First-principles data

* RhCd2 in P4/mmm: WC volume per atom 20.4 Å^3/atom
* AlB3N3Sb in Imm2, orthorhombic: HSE06@PBE calculated minimum direct energy gap 2.517 eV
* MgCdW2O8 in P2, +1.2% uniaxial strain along [001]: PBE volume per atom 12.3 Å^3/atom
* Ti4C3N in Pm-3m, cubic, -1.6% (001) biaxial strain: PBEsol volumetric mass density 5.279 g/cm^3, avg. NN distance r_NN 2.101 Å, minimum first-shell coordination distance d_min of N 2.101 Å, longest N–X distance (X = first-shell neighbor) 2.151 Å, out-of-plane strain normal to (001) 0.730 %
* PdPt2Ni in Pmmm, on the lattice of CoPt2Ni: PBE avg. NN distance r_NN 2.622 Å, mean distance between the palladium site and the 12 closest atoms 2.688 Å
* CoInNi in P3m1, trigonal: MACE-MPA-0 (machine-learned potential) shear modulus (VRH average) 33.23 GPa, Hill-averaged Young's modulus 90.69 GPa, elastic constant C11 144.4 GPa, elastic constant C12 87.13 GPa, elastic constant C13 85.65 GPa, elastic constant C33 214.7 GPa
* ordered RuGe0.25Si0.75 in R3, rhombohedral, biaxially strained by +3% in the (0001) plane, cell otherwise fixed: PBEsol (remark: doubtful: the gap is so narrow that the bands may be crossed or inverted) calculated minimum direct energy gap 0.244 eV
* zinc-blende ZnS, +0.8% (001) biaxial strain: GW (G0W0 from PBE) calculated band gap 3.26 eV; vs experiment: unstrained ZnS (cubic, F-43m): band gap = 3.8 eV (single crystal)
* mu-Nb6Fe7 in R-3m, rhombohedral: PBE calculated band gap 0.00 eV
* RhPtCu6 in P-6m2, -1% biaxial strain in the (10-10) plane: PBE volume per atom 12.8 Å^3/atom
* Sr2ZrTiO6 in I4/m, tetragonal, uniaxial [001] strain of -1%: r2SCAN wavenumber of the lowest-lying optical phonon at the Brillouin zone centre (negative if imaginary) -60.14 cm^-1, average electronic part of the relative permittivity 4.833, directionally averaged long-wavelength refractive index 2.198, extraordinary minus ordinary refractive index 0.022
* Ga5P2As2Sb in R3m, rhombohedral: LDA calculated band gap 0.00 eV
* Hf3Se5Te, sheet: PW91 valence band maximum below the vacuum level 5.24 eV
* ordered SnS0.5Se0.5, 2D sheet: LDA in-plane ⟨Y_2D⟩ 38.21 N/m
* rock-salt sodium fluoride: PBE+D3 volume per atom 12.4 Å^3/atom; vs experiment: volume = 12.44 Å³/atom (303 K, diffraction)
* Rb2TiCl4Br2 in Imm2: PBEsol volumetric mass density 3.358 g/cm^3, avg. NN distance r_NN 2.644 Å, lattice parameter a 7.183 Å, lattice parameter b 10.04 Å, lattice constant c 7.137 Å, mean distance between the rubidium site and the 12 closest atoms 3.573 Å
* LaYAl2O6 in I-42m: revPBE calculated band gap 3.78 eV
* InGaPAs in P3m1, trigonal: PW91 wavenumber of the lowest-lying optical phonon at the Brillouin zone centre (negative if imaginary) 53.86 cm^-1
* AlCu in R-3m, rhombohedral, biaxially strained by -3% in the (0001) plane, cell otherwise fixed: PBEsol DOS within ~0.2 eV of E_F 0.316 states/eV per atom, average Fermi velocity 8.689 10⁵ m/s, mean biaxial stress (tension positive) -9.796 GPa
* AuVO2 in R-3m, rhombohedral, uniaxial [0001] strain of +0.75%: PBE+D3(BJ) lattice parameter a 2.812 Å, volumetric mass density 8.668 g/cm^3, avg. NN distance r_NN 2.151 Å, minimum first-shell coordination distance d_min of O 1.931 Å, longest O–X distance (X = first-shell neighbor) 1.931 Å, ⟨ε_⊥⟩ -0.028 %
* MgSnN2 in P-4m2: PET-OMat-S (machine-learned potential) volume per atom 14.3 Å^3/atom
* GaAlAsP in Pm, monoclinic, uniaxial [010] strain of -1.5%: GFN1-xTB (tight binding) E_strained − E_unstrained 1.484 meV atom⁻¹, uniaxial tensile stress (negative in compression) -1.455 GPa
* SrMgCl4 in R-3m, rhombohedral: LDA (remark: doubtful) orientationally averaged effective hole mass (harmonic average) 1.510 m_0
* MgSnO2 in Imma, orthorhombic, uniaxial [010] strain of -2.4%: HSE06@PBE calculated band gap 2.23 eV